crystal	space group	case	functional	remark	result	experimental value
VGeAs	I4mm	same cell size and shape as NbGeAs	PET-OMat-S (machine-learned potential)	-	lowest ω$_{opt}$(Γ) (< 0 if imaginary) 123.2 cm-1	-
ZnAs$_{2}$Te	R3m	-	SCAN+rVV10	-	computed direct gap E$_{g}$,dir 0.764 eV	-
PdAgCu	P3m1	-	AM05	-	density of electronic states g(E) within roughly 0.2 eV on either side of the Fermi level 0.411 states/eV per atom; Fermi-surface average of v$_{F}$ 7.332 10⁵ m/s	-
LaHf$_{2}$Ga$_{2}$	I4/mmm	-	PET-OMat-S (machine-learned potential)	-	atomic volume 23.4 A^3/atom	-
Mg$_{2}$La$_{3}$ScZr$_{2}$O$_{2}$	Fmmm	-	MACE-MPA-0 (machine-learned potential)	-	ΔH$_{f}$ -1.14 eV per atom	-
GaAl$_{2}$N$_{3}$	Immm	+0.75% (010) biaxial strain	evGW0@r2SCAN	-	computed energy gap 4.48 eV	GaAl2N3 (alloy, P63mc): band gap = 4.87 eV (film, optical transmittance and reflectance)
AgCuBi	I4mm	-	LDA	-	atomic volume 18.8 A^3/atom	-
Mo2AlC	R-3m	on the lattice of Ti2AlC	r2SCAN	-	lowest ω$_{opt}$(Γ) (< 0 if imaginary) 134.2 cm-1	-
RbBiSeTe	R3m	-	mBEEF	doubtful	hole effective mass m$_{h}$* harmonically averaged over directions 1.505 m_0	-
Ba2Ag2AsP	P-6m2	-	HSE06	-	θ$_{D}$^el 257.4 K	-
ordered Sn$_{0.25}$Ge$_{0.75}$	Cm	-	r2SCAN	-	ΔH$_{f}$ 0.04 eV per atom	-
Hf$_{3}$Zr$_{3}$Rh$_{4}$Cu$_{2}$	I4/mmm	-	r2SCAN+rVV10	-	ΔH$_{f}$ -0.61 eV per atom	-
Ba$_{3}$GeN	Pm-3m	same cell size and shape as Ba$_{3}$SnN	vdW-DF-cx	-	density of electronic states g(E) within roughly 0.2 eV on either side of the Fermi level 1.466 states/eV per atom	-
Cs$_{4}$Sn$_{3}$PbSb$_{4}$	P3m1	-1.6% (10-10) biaxial strain	r2SCAN	without LO-TO splitting	highest phonon wavenumber at q = 0 (without LO–TO splitting) 161 cm-1	-
Mg$_{2}$Ru$_{2}$P	P4/mbm	-	TM	-	computed energy gap 0.00 eV	-
ZnN	F-43m	-	PET-OMat-S (machine-learned potential)	-	ΔH$_{f}$ 0.56 eV per atom	-
ZrV$_{2}$S$_{3}$Se$_{3}$	P3m1	-	HSE06+D3(BJ)	-	magnetic moment 0.23 μ_B/atom	-
NaLu$_{2}$NbO$_{6}$	R3	-	PBEsol	-	ΔH$_{f}$ -3.05 eV per atom	-
MoSi2-type Ti$_{2}$Zn	I4/mmm	-	HSE06	-	atomic volume 16.2 A^3/atom	-
Ta$_{5}$Pd	P4/mmm	-	PBEsol	without LO-TO splitting	highest phonon wavenumber at q = 0 (without LO–TO splitting) 175 cm-1	-
monoclinic Mg2Cd4TeSSe4	C2/m, no. 12	ε_biax = -0.75% in the (001) plane	SevenNet-l3i5 (machine-learned potential)	-	energy relative to the unstrained structure 0.814 meV atom⁻¹; average in-plane normal stress (+ tensile, − compressive) -0.751 GPa	-
Na$_{3}$TeF	Pm-3m	-2.4% (001) biaxial strain	MACE-MPA-0 (machine-learned potential)	-	lowest ω$_{opt}$(Γ) (< 0 if imaginary) 108.1 cm-1	-
Al$_{2}$In$_{2}$PAs$_{3}$	C2/m	+1.2% (001) biaxial strain	PBEsol	-	density of electronic states g(E) within roughly 0.2 eV on either side of the Fermi level 0.413 states/eV per atom; energy relative to the unstrained structure 2.417 meV atom⁻¹; average in-plane normal stress (+ tensile, − compressive) 1.650 GPa	-
MgY$_{2}$SnN$_{4}$	I-42m	-	PBEsol	-	c$_{13}$ 104.3 GPa; c$_{33}$ 127.6 GPa; c$_{44}$ 46.66 GPa; ν$_{H}$ 0.368; isotropic aggregate V$_{P}$ 5.705 km s⁻¹; transverse sound velocity v$_{t}$ of the polycrystalline aggregate 2.607 km s⁻¹	-